| Compound | Symmetry | System | Functional | Remark | Calculated energy band gap [eV] | measured |
|---|---|---|---|---|---|---|
| iron pyrite (FeS2) | - | (001) surface, 10.7-Å-thick slab | PBE | doubtful | 0.67 | - |
| SnPtSe4 | C2/m, No. 12 | isolated sheet, N = 2 layers | r²SCAN+SOC | - | 0.79 | - |
| SnGeBi2Sb2Te8 | - | isolated sheet | r2SCAN | - | 0.78 | - |
| K2S(111) | Fm-3m, No. 225 | 4.2-Å-thick slab | PBEsol | - | 1.98 | - |
| Sc4AlInN6(010) | Cmmm, No. 65 | 20.2-Å-thick slab | RPBE | - | 0.46 | - |
| In3AuSn(010) | Cm, No. 8 | 5.2-Å-thick slab | WC | - | 0.00 | - |
| Ta2O5(010) | Pmmn, No. 59 | 13.0-Å-thick slab | HSE06@PBE | - | 2.88 | bulk Ta2O5 (phase not stated): band gap = 4.2 eV (300 K) |
| zinc blende GaP(110) | F-43m, No. 216 | 11.7-Å-thick slab | PBE | - | 1.18 | bulk GaP (F-43m): band gap = 2.26 eV (300 K) |
| WMo2(100) | Fmmm, No. 69 | 7.8-Å-thick slab | r²SCAN+rVV10 | - | 0.00 | - |
| GeO2 | - | (001)-oriented film, thickness ≈ 7 Å, Sn substituted for the outermost Ge | HSE06@PBE | - | 1.85 | - |
| rutile IrO2(110) | - | 6.4-Å-thick slab | PBE | - | 0.00 | bulk IrO2 (rutile, P42/mnm): band gap = 0 eV (metallic, no gap) |
| Sn6Ge3PbSi2(100) | C2, No. 5 | 19.9-Å-thick slab | RPBE | - | 0.00 | - |